Computed values

a learned potential, on a structure that the potential relaxed and DFT didn't predicts that YNbO4 in P21 has a volume of the MLFF-optimized structure without DFT optimization of 12.36 Å3/atom, a MLIP formation energy (MLIP-relaxed structure, no DFT relaxation) of -3.427 eV/atom and an energy relative to competing phases from a machine-learning potential, on a geometry optimized with the potential but not with DFT of 68 meV atom⁻¹. Experiment gives YNbO4 (C2/c) a volume of 12.36 Å³/atom (diffraction).